Calculated properties

compound & space group & system & measured & functional & remark & result \\
\hline
CuGeO$_3$ (copper germanate) & C2/m & - & - & EV93 & not the ground state & largest spin moment on one atom 0.633 μB \\
Ac1 Se4 Tl2 Y1 & P2/m & $\mathrm{Hg_{Tl}}$ (site 1 of 2), on 1 of 8 sublattice sites & - & r2SCAN & - & largest spin moment on one atom 0.376 μB \\
As1 Cr4 Mo8 S8 Se15 & P3m1 & - & - & GAM & doubtful: the moment doesn't fit the electron count, so bands are partly filled on this k-mesh & largest spin moment on one atom 2.735 μB \\
F8 Fe2 Hf1 & I$\bar{4}$2m & - & - & r²SCAN+rVV10 & - & largest spin moment on one atom 3.555 μB \\
In1 Mo1 O4 (010) & Cmmm & 13.6-Å-thick slab & - & r²SCAN+rVV10 & - & largest spin moment on one atom 0.680 μB \\
Ag2PdCoF6 & P-1 & (110) surface, 6.4 Å film & - & PBEsol+U & - & largest spin moment on one atom 3.131 μB \\
Nb1 S6 Se2 Sn2 V1 & Cm & - & - & r2SCAN & - & largest spin moment on one atom 1.649 μB; energy of mixing from VSnS3Se and NbSnS3Se in the Ima2 structure -24.28 meV/atom \\
layered LiCrO2 & R-3m & - & ordered moment = 2.68 μB (for Cr, neutron diffraction) & r2SCAN & not the ground state & largest spin moment on one atom 2.871 μB \\
Ba1 F6 Os1 (11$\bar{2}$0) & R$\bar{3}$ & 7.5-Å-thick slab & - & r²SCAN+D3(BJ)-ATM & - & largest spin moment on one atom 1.149 μB \\
Cu2CrSnS4 & P-42m & - & - & HSE06 & - & largest spin moment on one atom 3.586 μB \\
M-type lutetium tantalate & - & $\mathrm{Re_{Lu}}$, 25% Re substitution & - & HSE06 & doubtful: the result may have an error that comes from the set-up or the analysis & largest spin moment on one atom 1.222 μB \\
monoclinic silver carbonate & - & $\mathrm{Ru_{Ag}}$, on 1 of 12 sublattice sites & - & SCAN+rVV10 & doubtful: differences from other cells or methods may come from unequal k-meshes, smearings or other settings & largest spin moment on one atom 2.159 μB \\
Cu2NiO3 & Pmmn & (010) surface, 4.7 Å film & - & LDA & not the ground state; doubtful & largest spin moment on one atom 0.101 μB \\
double perovskite Sc$_2$MnNiO$_6$ & - & - & - & HSE06 & not the ground state & largest spin moment on one atom 2.764 μB \\
Cs1 Eu1 S2 (11$\bar{2}$0) & R$\bar{3}$m & 4.1-Å-thick slab & - & r2SCAN & - & largest spin moment on one atom 6.149 μB \\
Cs2KIrF6 & Fm-3m & Cd substituting for Ir, 1 in 4 & - & PBEsol & doubtful: the run may have ended in a false, metastable or unconverged electronic or spin state & largest spin moment on one atom 0.201 μB \\
Sn$_3$F$_8$ (tritin octafluoride) & P2$_1$/c & $\mathrm{As_{Sn}}$ (6-fold site), on 1 of 12 sublattice sites & - & LDA & doubtful: differences from other cells or methods may come from unequal k-meshes, smearings or other settings & largest spin moment on one atom 0.286 μB \\
β-cobalt sulfate & - & - & ordered moment = 3.84 μB (β, for Co, 4.2 K, neutron diffraction) & r²SCAN+rVV10 & not the ground state & largest spin moment on one atom 2.647 μB \\
Gd2Ge2O7 & C2/m & (110) surface, 16.6 Å film & - & PBEsol & - & largest spin moment on one atom 6.859 μB \\
Cr1 O4 U1 (001) & P2$_1$/c & 10.7-Å-thick slab & - & r2SCAN & doubtful & largest spin moment on one atom 2.839 μB \\
Ir1 O4 Rb4 & C2/m & - & - & LDA & - & largest spin moment on one atom 1.526 μB \\
Mn1 Ni1 O7 V2 & C2 & - & - & HSE12 & not the ground state & largest spin moment on one atom 4.541 μB \\
Cd2Hg5Te7 & I-4m2 & neutral Cd vacancy, 28-atom cell & - & r²SCAN+D4 & - & largest spin moment on one atom 0.065 μB \\
Hf1 O8 Si2 Ti1 & Cm & $\mathrm{V_{O}}$ (q = 0) (site 3 of 8), periodic cell with 36 atoms & - & WC & doubtful: differences from other cells or methods may come from unequal k-meshes, smearings or other settings & largest spin moment on one atom 1.233 μB \\